Calculated properties

1. tetragonal Re3MnSr4Si4 (I-42m): r2SCAN (remark: not the ground state) density 6.011 g/cm³, mean distance to the nearest neighbour 2.692 Å, lattice constant a 5.681 Å, lattice constant c 18.43 Å, mean distance from Mn to its 4 nearest neighbours 2.504 Å, mean distance from Re to its 4 nearest neighbours 2.461 Å
2. orthorhombic Sn2Pt3CoU4 (Amm2): PBEsol density 15.04 g/cm³, mean distance to the nearest neighbour 2.775 Å, lattice constant a 3.549 Å, lattice constant b 10.70 Å, lattice constant c 10.65 Å, mean distance from Co to its 9 nearest neighbours 2.793 Å
3. monoclinic Zn2Cd2Mg2Se5S (C2): PBEsol density 4.621 g/cm³, mean distance to the nearest neighbour 2.480 Å, lattice constant a 5.826 Å, lattice constant b 17.60 Å, lattice constant c 5.826 Å, β of the conventional cell 90.13 °
4. Cu3AgGe2S6 (P1): r2SCAN density 4.579 g/cm³, mean distance to the nearest neighbour 2.262 Å, lattice constant a 6.534 Å, lattice constant b 6.540 Å, lattice constant c 6.589 Å, mean distance from Cu to its 4 nearest neighbours 2.292 Å
5. monoclinic ordered Bi2Te2.25S0.75 (Pm): HSE06+D3 density 7.274 g/cm³, mean distance to the nearest neighbour 2.832 Å, lattice constant a 11.89 Å, lattice constant b 4.241 Å, lattice constant c 13.20 Å, β of the conventional cell 90.59 °
6. monoclinic AuAg5Pd8 (C2/m): r2SCAN density 11.83 g/cm³, mean distance to the nearest neighbour 2.792 Å, lattice constant a 4.904 Å, lattice constant b 19.78 Å, lattice constant c 4.905 Å, β of the conventional cell 110.4 °
7. monoclinic Zn4Cd6Se2TeS7 (Pm): PBEsol density 5.012 g/cm³, mean distance to the nearest neighbour 2.440 Å, lattice constant a 7.008 Å, lattice constant b 4.061 Å, lattice constant c 16.98 Å, β of the conventional cell 97.74 °
8. monoclinic Sc3As2S (C2/c): r2SCAN density 4.455 g/cm³, mean distance to the nearest neighbour 2.695 Å, lattice constant a 6.618 Å, lattice constant b 11.45 Å, lattice constant c 6.612 Å, β of the conventional cell 109.5 °
9. orthorhombic Mg2Ca2SiGe (Imma): HSE06 density 2.694 g/cm³, mean distance to the nearest neighbour 2.879 Å, lattice constant a 6.214 Å, lattice constant b 6.214 Å, lattice constant c 14.65 Å, mean distance from Ge to its 9 nearest neighbours 3.011 Å
10. monoclinic Pd7NiB4 (Cm): r2SCAN density 9.473 g/cm³, mean distance to the nearest neighbour 2.065 Å, lattice constant a 9.359 Å, lattice constant b 6.252 Å, lattice constant c 6.830 Å, β of the conventional cell 132.0 °
11. trigonal MnTiHfBa3O9 (P3m1): PBEsol density 7.296 g/cm³, mean distance to the nearest neighbour 2.120 Å, lattice constant a 5.640 Å, lattice constant c 6.917 Å, mean distance from Hf to its 6 nearest neighbours 2.069 Å, mean distance from Ti to its 6 nearest neighbours 1.984 Å
12. monoclinic GaIn5P4Sb2 (Cm): r2SCAN density 5.069 g/cm³, mean distance to the nearest neighbour 2.546 Å, lattice constant a 15.90 Å, lattice constant b 4.253 Å, lattice constant c 10.18 Å, β of the conventional cell 105.9 °
13. monoclinic ordered Mo1.5W0.5Sb3 (Cm): r2SCAN density 9.382 g/cm³, mean distance to the nearest neighbour 2.720 Å, lattice constant a 14.59 Å, lattice constant b 3.413 Å, lattice constant c 10.49 Å, β of the conventional cell 125.4 °
14. monoclinic Ti2Zr3HfN4 (Cm): r2SCAN density 7.496 g/cm³, mean distance to the nearest neighbour 2.116 Å, lattice constant a 10.14 Å, lattice constant b 4.664 Å, lattice constant c 6.202 Å, β of the conventional cell 114.2 °
15. triclinic CuSc2S2Te2O14 (P-1): r2SCAN density 4.172 g/cm³, mean distance to the nearest neighbour 1.716 Å, lattice constant a 5.258 Å, lattice constant b 7.735 Å, lattice constant c 8.098 Å, mean distance from Sc to its 8 nearest neighbours 2.346 Å
16. hexagonal Al3AgCu2Y3 (P-6): r2SCAN density 5.438 g/cm³, mean distance to the nearest neighbour 2.753 Å, lattice constant a 7.138 Å, lattice constant c 4.033 Å, mean distance from Ag to its 9 nearest neighbours 2.944 Å, mean distance from Cu to its 9 nearest neighbours 2.792 Å
17. monoclinic Hg4Cd3MgSe8 (C2): PBEsol density 7.303 g/cm³, mean distance to the nearest neighbour 2.539 Å, lattice constant a 26.13 Å, lattice constant b 4.433 Å, lattice constant c 7.078 Å, β of the conventional cell 95.08 °
18. triclinic GaAl3PAs2Sb (P1): HSE06 density 3.975 g/cm³, mean distance to the nearest neighbour 2.444 Å, lattice constant a 5.745 Å, lattice constant b 5.745 Å, lattice constant c 7.027 Å, mean distance from Ga to its 4 nearest neighbours 2.491 Å
19. orthorhombic Sn2Cd2AsP3 (Fmm2): r2SCAN density 5.002 g/cm³, mean distance to the nearest neighbour 2.556 Å, lattice constant a 8.282 Å, lattice constant b 8.333 Å, lattice constant c 12.12 Å, mean distance from As to its 4 nearest neighbours 2.630 Å
20. rhombohedral Cr2SrRb2O8 (R-3m): HSE06 density 3.839 g/cm³, mean distance to the nearest neighbour 1.873 Å, lattice constant a 5.779 Å, lattice constant c 22.01 Å, mean distance from Rb to its 10 nearest neighbours 3.031 Å [experiment: a = 5.745, c = 21.854 Å (298 K, powder X-ray diffraction)]
21. Sb2SnTeSe4 (P1): HSE06+D3 density 4.725 g/cm³, mean distance to the nearest neighbour 2.583 Å, lattice constant a 6.770 Å, lattice constant b 6.950 Å, lattice constant c 7.168 Å, mean distance from Se to its 2 nearest neighbours 2.573 Å
22. monoclinic HfGe3O8 (P2): r2SCAN density 7.345 g/cm³, mean distance to the nearest neighbour 1.875 Å, lattice constant a 4.521 Å, lattice constant b 5.362 Å, lattice constant c 4.895 Å, β of the conventional cell 92.57 °
23. orthorhombic Zn6Mg2Se3STe4 (Fmm2): HSE06 density 4.798 g/cm³, mean distance to the nearest neighbour 2.532 Å, lattice constant a 8.407 Å, lattice constant b 8.443 Å, lattice constant c 23.80 Å, mean distance from Se to its 4 nearest neighbours 2.533 Å
24. Mg3ZnW4O16 (C2): HSE06 density 7.114 g/cm³, mean distance to the nearest neighbour 1.871 Å, lattice constant a 9.388 Å, lattice constant b 11.40 Å, lattice constant c 6.766 Å, β of the conventional cell 133.2 °